DFT results

Task: estimate the PBEsol result for Ga3Al2InN6 (P31m, trigonal).
Answer: V/N 11.6 A^3/atom

Q: What does PBE0@PBE give for SnSi2O6 (C2, monoclinic) (P = 4 GPa)?
A: The calculated band gap is 6.11 eV.

Q: What does PBEsol give for VO2 (I4/mmm)?
A: The near-Fermi-level density of states (DOS, window half-width ≈ 0.4 eV) is 0.512 states/eV per atom, the spin polarisation near the Fermi level is 44.72 % and the largest single-site spin moment (m_max) is 0.709 μB.

Q: What does HSE06 give for a sheet of Ta2NiS5?
A: The valence band maximum below the vacuum level is 5.72 eV.

Q: What does r2SCAN give for Ca2LaRuO6 (R-3, rhombohedral)?
A: The largest single-site spin moment (m_max) is 2.110 μB.

Task: estimate the optB88-vdW result for monoclinic hafnium dioxide (P21/c, monoclinic) (applied [001]–[010] shear of +3.6%) (remark: doubtful).
Answer: hole conductivity effective mass (directional harmonic mean) 2.272 m₀

Q: What does PW91 give for 2H-carborundum (P = 15 GPa)?
A: The calculated minimum vertical band gap is 4.091 eV.
In the lab, SiC (cubic, F-43m) at ambient pressure shows a smallest direct gap of 6.0 eV (300 K).

Task: estimate the SevenNet-0 (machine-learned potential) result for rutile ferrous fluoride.
Answer: V/N 12.8 A^3/atom
Measurements on FeF2 (P42/mnm) find a volume of 12.17 Å³/atom (diffraction).

Task: estimate the optB88-vdW result for RuTi (Pm-3m, cubic) (same cell size and shape as RuAl).
Answer: near-Fermi-level density of states (DOS, window half-width ≈ 0.2 eV) 0.269 states/eV per atom, Fermi velocity averaged over the Fermi surface 7.573 10⁵ m/s, G_VRH 129.1 GPa, VRH Young's modulus 337.6 GPa, elastic stiffness constant C11 522.7 GPa and elastic stiffness constant C12 177.2 GPa

Task: estimate the LDA result for InAl2N3 (Cmc21, orthorhombic).
Answer: hole conductivity effective mass (directional harmonic mean) 0.570 m₀

Task: estimate the LAK result for TiWAgCu2 (I4mm, tetragonal).
Answer: formation energy per atom 0.33 eV/atom

Q: What does RPBE give for PdPt3Ni4Si8 (Pm, monoclinic)?
A: The near-Fermi-level density of states (DOS, window half-width ≈ 0.4 eV) is 0.283 states/eV per atom.

Q: What does PBEsol give for BWO (Aea2, orthorhombic) (-1.6% axial strain in the [001] direction)?
A: The hole conductivity effective mass (directional harmonic mean) is 6.151 m₀, the E_strained − E_unstrained is 1.785 meV/atom and the uniaxial stress (+ tensile, − compressive) is -2.434 GPa.

Q: What does PBEsol give for TaWMo3As5 (P3m1, trigonal)?
A: The crystal density is 10.59 g cm⁻³, the mean NN distance is 2.546 Å, the a-axis lattice constant is 3.327 Å, the cell length c is 16.80 Å and the ⟨dNN⟩ (As site, 6-fold coordination) is 2.552 Å.

Task: estimate the r2SCAN result for hafnium titanate (Pc, monoclinic) (remark: doubtful: it includes the strain energy of another functional's geometry).
Answer: formation energy per atom -3.61 eV/atom
Experiment gives HfTiO4 (orthorhombic alpha-PbO2 type, disordered, Pbcn) a formation enthalpy of -3.513 eV/atom (powder, 298 K, oxide-melt solution calorimetry with tabulated oxide enthalpies).

Q: What does MACE-MPA-0 (machine-learned potential) give for BaSrZr2O6 (Amm2, orthorhombic) (initial space group Amm2)?
A: The formation energy per atom is -3.37 eV/atom.

Q: What does WC give for wurtzite InP (P63mc) (+1% biaxial strain in the (0001) plane)?
A: The V/N is 25.9 A^3/atom.
Experiment gives unstrained InP (F-43m) a volume of 25.41 Å³/atom (diffraction).

Task: estimate the PET-OMAD-S (machine-learned potential) result for Li3V3S5Se (Cm, monoclinic) (+0.75% (001) biaxial strain).
Answer: V/N 14.7 A^3/atom

Task: estimate the PBEsol result for baddeleyite-type titania (P21/c, monoclinic) (remark: without LO-TO splitting).
Answer: highest phonon wavenumber at q = 0 (without LO–TO splitting) 778 cm^-1
As measured, TiO2 (rutile, P42/mnm) has a highest zone-centre phonon of 24.78 THz (B2g mode, Raman scattering).

Q: What does PBE give for TaNbSe5 (Amm2, orthorhombic)?
A: The V/N is 29.2 A^3/atom.

Q: What does PBE give for B2 nickel monoaluminide (Pm-3m, cubic)?
A: The near-Fermi-level density of states (DOS, window half-width ≈ 0.2 eV) is 0.427 states/eV per atom, the Fermi velocity averaged over the Fermi surface is 6.875 10⁵ m/s and the relative total energy (P213 phase taken as zero) is -25.57 meV/atom.

Task: estimate the PW91 result for a sheet of tungsten telluride (in-plane εxx = εyy = -1.5%).
Answer: near-Fermi-level density of states (DOS, window half-width ≈ 0.2 eV) 0.184 states/eV per atom

Q: What does vdW-DF-cx give for cubic KPbCl3?
A: The B0 is 29 GPa.

Q: What does PBEsol give for a sheet of aluminum trichloride (in-plane εxx = εyy = -2%)?
A: The E_strained − E_unstrained is 5.508 meV/atom and the mean in-plane stress (σxx + σyy)/2 (negative in compression) is -1.162 N/m.

Q: What does LDA give for Nb3Mo3Co7 (R3m, rhombohedral) (+1% axial strain in the [0001] direction)?
A: The V/N is 12.5 A^3/atom.

Q: What does PBE+D3(BJ) give for Ti4S3Se3Te2 (Pm, monoclinic)?
A: The ⟨dNN⟩ (Ti site, 6-fold coordination) is 2.568 Å.

Q: What does PBEsol give for BiAuPdSn (P3m1, trigonal)?
A: The formation energy per atom is -0.28 eV/atom.

Q: What does MACE-MPA-0 (machine-learned potential) give for Hf3ZrN4 (Cmmm, orthorhombic) ((001) plane strained biaxially by +1.5%, remaining dimensions unchanged)?
A: The E_strained − E_unstrained is 9.673 meV/atom and the mean biaxial stress (tension positive) is 8.398 GPa.

Task: estimate the WC result for Ga3AlN4 (P3m1, trigonal).
Answer: calculated band gap 2.40 eV
In the lab, Al0.25Ga0.75N (alloy) shows an optical gap of 4.2 eV (film, nanostructure, 10 K, approximate absorption edge, waveguide layer in GaN quantum dot heterostructure, photoluminescence excitation).

Task: estimate the LAK result for a sheet of BiSb3Te6.
Answer: CBM depth below vacuum 4.14 eV

Q: What does PBE give for IrCo2Ni (P4/mmm) (at 4 GPa) (remark: without LO-TO splitting)?
A: The highest phonon wavenumber at q = 0 (without LO–TO splitting) is 248 cm^-1.

Task: estimate the PBE result for VPtSe2Te2 (Pm, monoclinic).
Answer: net magnetic moment μ 0.18 Bohr magnetons per atom